compound; space group; case; functional; remark; result; measured
Cs4ZnCd3As4; I-42m; -; PET-OMAD-S (machine-learned potential); -; V/N 29.7 Å^3/atom; -
Hf5In (110) surface; P4/mmm; 4.4 Å thick; r²SCAN; -; "mean distance to the closest neighbouring atom 2.978 Å; z_max − z_min of the slab's atomic positions 2.398 Å; minimum nearest-neighbour distance 2.918 Å"; -
RbK3Au2P2; Pm; neutral P vacancy (V_P) (site 1 of 2), supercell size: 32 atoms, reference: pure elements; PET-OMat-S (machine-learned potential); -; formation enthalpy 2.28 eV; -
Pb6S4SeTe; Cm; neutral Pb vacancy (next to 1 S, 2 Se and 2 Te), 36-atom cell, from the pure elements; PET-OMAD-S (machine-learned potential); doubtful: it includes the strain energy of another functional's geometry; formation enthalpy 1.81 eV; -
Ta4Nb4AsP7; Cm; neutral antisite Ta on the Nb sublattice (Ta_Nb) (site 3 of 4), periodic cell with 32 atoms; MS-PBEl; -; density of electronic states g(E) within roughly 0.4 eV on either side of the Fermi level 0.191 states/eV per atom; -
Cd3Hg2S4Se (100) surface; I-4m2; 6.3 Å thick; r²SCAN; -; electron affinity χ 4.32 eV; -
Sc2HfZr4Ti; P4/mmm; neutral Sc vacancy (V_Sc) (next to 4 Hf and 8 Zr), periodic cell with 32 atoms; TASK; -; density of electronic states g(E) within roughly 0.4 eV on either side of the Fermi level 1.274 states/eV per atom; -
Ga3BN3P; P3m1; neutral B-on-P antisite, 32-atom cell, from the pure elements; HSE06; doubtful: it includes the strain energy of another functional's geometry; formation enthalpy 3.55 eV; -
Cd7STe6; R3m; neutral Te vacancy (V_Te) (site 3 of 6), supercell size: 42 atoms, reference: pure elements; LDA; doubtful: it includes the strain energy of another functional's geometry; formation enthalpy 2.82 eV; -
Pt5Au; P4/mmm; -; PBEsol; -; V/N 15.3 Å^3/atom; -
Ga2TeSe; P3m1; isolated sheet, 1 ML; PBEsol+D3(BJ); doubtful; E_vac − E_VBM 4.98 eV; -
CaIn2Ir4Sn4; I-42m; -; optB88-vdW; -; density of electronic states g(E) within roughly 0.4 eV on either side of the Fermi level 0.238 states/eV per atom; -
Rb2RhCo2S4; Fmmm; Ir substituting for Co, 1 in 8; AM05+U; -; "total spin moment m_s of the cell 11.93 μB; maximum local spin moment 1.442 μB"; -
VWSn (110) surface; I4/mmm; 8.9 Å thick; HISS; -; calculated band gap 0.00 eV; -
RhPd3Ge4; Pm; neutral Rh vacancy (V_Rh), periodic cell with 32 atoms; PBEsol; -; density of electronic states g(E) within roughly 0.4 eV on either side of the Fermi level 0.284 states/eV per atom; -
CaY6Se8; Fm-3m; -; HSE06; doubtful; density of electronic states g(E) within roughly 0.4 eV on either side of the Fermi level 0.367 states/eV per atom; -
MgCuP; P4/nmm; (001) surface, 18.3 Å film; r²SCAN; -; electron affinity χ 2.38 eV; -
CsZnAs; P-6m2; neutral Cs vacancy (V_Cs), supercell size: 36 atoms, reference: pure elements; HSE06; doubtful: it includes the strain energy of another functional's geometry; formation enthalpy 1.72 eV; -
Au12Ag3Ga; P4/mmm; neutral Au vacancy (V_Au) (site 5 of 5), periodic cell with 32 atoms; PBEsol; -; density of electronic states g(E) within roughly 0.4 eV on either side of the Fermi level 0.311 states/eV per atom; -
PdAu3Cu2In3 (10-10) surface; P-62m; 19.8 Å thick; PBEsol; -; vacuum work function 4.85 eV; -
rutile TiO2; -; Sr at the Ti position (Sr_Ti), on 1 of 16 sublattice sites; r²SCAN; doubtful: the moment doesn't fit the electron count, so bands are partly filled on this k-mesh; "total spin moment m_s of the cell 0.913 μB; maximum local spin moment 0.700 μB"; -
Co4AgAl5; P4/mmm; In substituting for Ag, 1 in 4; PBEsol; -; density of electronic states g(E) within roughly 0.4 eV on either side of the Fermi level 0.468 states/eV per atom; -
CuAgO2; I4_122; -; N12; -; V/N 12.5 Å^3/atom; CuAgO2 (R-3m): volume 12.39 Å³/atom (diffraction)
MnFeGe (010) surface; Pmmn; 9.4 Å thick; HSE06; -; net spin moment 2.22 μB/atom; -
NiSn4; P4/nbm; -; PBEsol; -; density of electronic states g(E) within roughly 0.4 eV on either side of the Fermi level 0.480 states/eV per atom; -
Pt2CoPdNi4Si4; I4mm; -; r²SCAN; -; ΔE_f -0.57 eV/atom; -
Ti3MoSi4; Cmc2_1; -; PBEsol; -; min. optical phonon freq. at Γ (imag. as negative) 86.59 cm^-1; -
Au6Zn8Sn; R-3; -; PBEsol; -; "cell parameter a 7.562 Å; c-axis lattice parameter 15.97 Å"; -
MgC2O4; P2_1/c; Li at the Mg position (Li_Mg), on 1 of 4 sublattice sites; SCAN+rVV10; -; "calculated widest band gap in the vicinity of the Fermi level 2.435 eV; calculated ε(lowest unoccupied) − ε(highest occupied) 1.203 eV"; -
SrCa2Zn2 (100) surface; Cmmm; 4.4 Å thick; HSE06; doubtful: it includes the strain energy of another functional's geometry; surface energy γ 0.57 J m-2; -
BaSrPtO3; C2/m; -; AM05; -; calculated band gap 0.24 eV; -
Pd6Pt2Zn3Cd; I4mm; -; LDA; doubtful: it includes the strain energy of another functional's geometry; ΔE_f -0.35 eV/atom; -